In3GaSe3S (P3m1), at 2 GPa | HSEsol | computed minimum direct energy gap 1.264 eV
PbCdI4 (#156), +3.6% biaxial strain in the (0001) plane | PET-OMAD-S+D3(BJ) (machine-learned potential) | energy relative to the unstrained structure 9.210 meV per atom | direction-averaged in-plane stress σ$_{ip}$ (positive for tension) 1.142 GPa
In$_{4}$PSb$_{3}$ (P3m1), +1.6% (0001) biaxial strain, out-of-plane dimension fixed | vdW-DF2 | D(E) averaged from about 0.2 eV below to about 0.2 eV above E$_{F}$ 0.101 states/eV per atom | energy relative to the unstrained structure 4.172 meV per atom | direction-averaged in-plane stress σ$_{ip}$ (positive for tension) 1.064 GPa
In2GeSiO7 (Cm), -2% biaxial strain in the (010) plane | SevenNet-l3i5 (machine-learned potential) | atomic volume 13 Å³/atom
MnGeO$_{3}$ (R3c), under 5 GPa pressure | DFT (PBEsol) (remark: not the ground state) | atomic volume 10 Å³/atom; vs measured: MnGeO3 (Pbca) at ambient pressure: volume 12.07 Å³/atom (diffraction)
Pb$_{5}$C$_{4}$Ge (R3m), under 0.5 GPa pressure | DFT (PBEsol) | dilatation ΔV/V -0.640 %
BaPbN2C2S2Cl2 (Pm), -0.8% uniaxial strain along [010] | DFT-LDA | computed minimum direct energy gap 2.807 eV
CdHgS$_{2}$ (P3m1) | PET-OMat-S (machine-learned potential) | C$_{44}$ 14.34 GPa